Calculations on intermetallic Nb3V (Fm-3m, No. 225) with DFT (r2SCAN) yield a volume of 17.2 Å³/atom.

Calculations on Pb2SeBr2 (P-3m1) with r²SCAN+rVV10 yield a volume of 32.6 Å³/atom.

With DFT (r2SCAN), we obtain for pyrochlore Bi2Ir2O7 a volume of 12.6 Å³/atom.

With DFT (PBEsol), we obtain for zirconium technetium nitride (Zr31TcN32) (Pm-3m, No. 221) a volume of 11.7 Å³/atom.

With hybrid DFT (HSE06), we obtain for chalcopyrite CaGeN2 a volume of 13.2 Å³/atom.

With DFT (r2SCAN), we obtain for intermetallic Cu7Ag3 (P4/mmm, No. 123) a volume of 13.2 Å³/atom.

Calculations on calcium bismuth telluride (Ca3Bi2Te6) (R-3m, No. 166) with DFT (r2SCAN) yield a volume of 34.5 Å³/atom.

When MoNiP8 (P-31c) is measured, the volume is 14.63 Å³/atom (diffraction). Calculations on molybdenum nickel phosphide (MoNiP8) (P-31c, No. 163) with DFT (r2SCAN) yield a volume of 14.8 Å³/atom.

With DFT (r2SCAN), we obtain for scandium cobalt boride (ScCo2B2) (I4/mmm, No. 139) a volume of 10.1 Å³/atom.

With DFT (r2SCAN), we obtain for Bi12In3TiO28 (P1) a volume of 14.6 Å³/atom.

With DFT (r2SCAN), we obtain for intermetallic LaZrPd6 (P4/mmm, No. 123) a volume of 17.2 Å³/atom.

Experiment gives Cs2CoSiO4 (Cmc21) a volume of 18.46 Å³/atom (diffraction). With r²SCAN+U, we obtain for Cs2CoSiO4 (I-4, No. 82) a volume of 17.2 Å³/atom.

With r²SCAN+rVV10, we obtain for U8TiSb8Te7 (I4mm, No. 107) a volume of 28.9 Å³/atom.

Experiment gives Pt2Ga (Pmma) a volume of 14.74 Å³/atom (diffraction). Calculations on intermetallic Pt2Ga (Pmma, No. 51) with DFT (r2SCAN) yield a volume of 14.9 Å³/atom.

With r²SCANh, we obtain for Ag7Cd4ZnGe4S16 (P1) a volume of 23.0 Å³/atom.

Calculations on Hf2C (R-3m) with DFT (r2SCAN) yield a volume of 16.3 Å³/atom.

With DFT (r2SCAN), we obtain for Ag4Hg3Sn2Se9 (P1) a volume of 27.9 Å³/atom.

Calculations on Gd3(BO3)2(OH)3 (Cc, No. 9) with DFT (r2SCAN) yield a volume of 9.9 Å³/atom.

With r²SCAN+U, we obtain for magnesium ruthenium oxide (Mg2Ru3O8) (C2/m, No. 12) a volume of 11.5 Å³/atom.

With DFT (PBEsol), we obtain for intermetallic W7Mo24Pt (Fm-3m, No. 225) a volume of 15.4 Å³/atom.

Calculations on lanthanum nickel silicide (La3Ni4Si4) (Immm, No. 71) with DFT (r2SCAN) yield a volume of 18.5 Å³/atom.

Calculations on BaLa2O4 (Fd-3m) with r²SCAN+rVV10 yield a volume of 20.4 Å³/atom.

As measured, KInTe2 (I4/mcm) has a volume of 33.78 Å³/atom (296 K, diffraction). Calculations on potassium indium telluride (KInTe2) (I4/mcm, No. 140) with r²SCAN+rVV10 yield a volume of 34.1 Å³/atom.

With DFT (r2SCAN), we obtain for BaSrBiSbO6 (R3) a volume of 15.3 Å³/atom.

Measurements on Ti6O (P-31c) find a volume of 15.49 Å³/atom (diffraction). With DFT (r2SCAN), we obtain for Ti6O (P-31c) (no spin) a volume of 15.2 Å³/atom.

With DFT (r2SCAN), we obtain for zirconium tantalum carbide (Zr2TaC3) (Pnma, No. 62) a volume of 12.3 Å³/atom.

Calculations on Sc8C5 (C2/m) with r²SCAN+rVV10 yield a volume of 16.2 Å³/atom.

With DFT (r2SCAN), we obtain for ordered Ga0.25Al0.75P (P-43m, No. 215) a volume of 20.5 Å³/atom.

With r²SCAN0, we obtain for strontium zirconium ruthenium oxide (Sr8Zr7RuO24) (P-1, No. 2) a volume of 13.5 Å³/atom.

Calculations on La4As3S (R-3m, No. 166) with r²SCAN+rVV10 yield a volume of 28.4 Å³/atom.

With hybrid DFT (HSE06), we obtain for MnSiF6 (R-3) a volume of 12.9 Å³/atom.

Experiment gives Gd(OH)2Cl (P21/m) a volume of 12.00 Å³/atom (141 K, diffraction). With DFT (r2SCAN), we obtain for Gd(OH)2Cl (P21/m, No. 11) a volume of 12.1 Å³/atom.